Calculated properties

| crystal | space group | experimental value | theory | remark | volume per atom [A^3/atom] |
|---|---|---|---|---|---|
| FeAs | Fm-3m | FeAs (Pnma): volume 13.82 Å³/atom (diffraction) | PET-OMat-S (machine-learned potential) | not the ground state | 15.1 |